DFT results

r2SCAN meta-GGA gives AgZnInTe3 [C222] a cell volume per atom of 32 Å³/atom.
r2SCAN meta-GGA predicts that MgZn3S4 [P3m1] has a cell volume per atom of 20 Å³/atom.
r2SCAN meta-GGA predicts that ScPt7Ge2 [I4/mmm] has a cell volume per atom of 16 Å³/atom.
r2SCAN meta-GGA predicts that kagome iron monostannide has a cell volume per atom of 18 Å³/atom. In experiments on it, the volume is 18.15 Å³/atom (diffraction).
r2SCAN meta-GGA predicts that Mg3Cd [P63/mmc] has a cell volume per atom of 21 Å³/atom.
r2SCAN+rVV10 gives Sr4PtO6 [R-3c] a cell volume per atom of 15 Å³/atom. Measurements on Sr4PtO6 (R-3c) find a volume of 14.81 Å³/atom (diffraction).
r2SCAN meta-GGA gives Ag3Au2Sn [R32] a cell volume per atom of 18 Å³/atom.
r2SCAN+rVV10 predicts that vanadium ditelluride [C2/m] has a cell volume per atom of 26 Å³/atom. As measured, it has a volume of 24.47 Å³/atom (diffraction).